* rhombohedral barium calcium bismuth bromide (BaCaBiBr) in R-3m, no. 166, ε = -4.5% along [1-100], all other strain components zero: r²SCAN average nearest-neighbour interatomic distance 3.176 Å, shortest Bi nearest-neighbour distance 3.134 Å, longest Bi bond length in the first coordination shell 3.709 Å
* Zr4CN in Cmmm: MACE-MPA-0 (machine-learned potential) formation energy from the elements -0.94 eV/atom
* orthorhombic YLuCu2In4 intermetallic in Amm2, no. 38: r²SCAN density of states within about 0.2 eV of the Fermi energy 0.379 states/eV per atom
* monoclinic zinc chromium oxide (Zn2CrO4) in C2/c, no. 15: BLYP largest single-site spin moment (m_max) 1.740 μB
* rhombohedral hafnium aluminum sulfide (HfAlS2) in R-3m, no. 166, lattice parameters set to HfInS2 values: r²SCAN (remark: doubtful: a control may not isolate what it is meant to, or may not be quite as described) Voigt–Reuss–Hill shear modulus 17.90 GPa, Young's modulus E in the Hill approximation 37.59 GPa, second-order elastic constant C44 9.34 GPa
* orthorhombic MnCoPt6Ni intermetallic in Fmm2, no. 42: PET-OMat-S (machine-learned potential) formation energy from the elements -0.19 eV/atom
* tetragonal Ba4BiBrTe2 in I4/mmm, no. 139: PET-OMAD-S+D3(BJ) (machine-learned potential) B0 33 GPa
* Co2Pt in P-3m1: MACE-MPA-0 (machine-learned potential) average volume per atom 13.0 A^3/atom
* beta-dichromium nitride in P-31m, no. 162, ε_[0001] = -0.8%, uniaxial: CHGNet 0.3.0 (machine-learned potential) average volume per atom 9.6 A^3/atom [observed: unstrained Cr2N (P-31m): volume 9.97 Å³/atom (diffraction)]
* cubic barium aluminum niobate (Ba2AlNbO6) in Fm-3m, no. 225: GGA-PBEsol (remark: doubtful) directionally averaged hole effective mass (harmonic mean) 1.197 mₑ
* InGa5P2As4 in Pm, +2.4% biaxial strain in the (001) plane, other dimensions held: DSH calculated band gap 1.12 eV
* orthorhombic SbSe in Imm2, no. 44: HSE06+D3(BJ) calculated band gap 0.00 eV
* tetragonal MgPd5Al4 intermetallic in P4/mmm, no. 123: SevenNet-0 (machine-learned potential) Voigt–Reuss–Hill shear modulus 28.48 GPa, Young's modulus E in the Hill approximation 79.97 GPa, second-order elastic constant C11 160.2 GPa, second-order elastic constant C12 127.0 GPa, second-order elastic constant C13 129.3 GPa, second-order elastic constant C33 156.6 GPa
* orthorhombic TaCo6Al5 intermetallic in Cmmm, no. 65: PET-OMat-S (machine-learned potential) formation energy from the elements -0.55 eV/atom
* cubic indium(III) nitride, P = 15 GPa: TM average volume per atom 14.3 A^3/atom [observed: InN (P63mc) at ambient pressure: volume 15.39 Å³/atom (diffraction)]
* hexagonal lutetium cobalt copper carbide (LuCo3CuC) in P6/mmm, no. 191, ε_[0001] = +0.8%, uniaxial: r²SCAN average lateral strain -0.206 %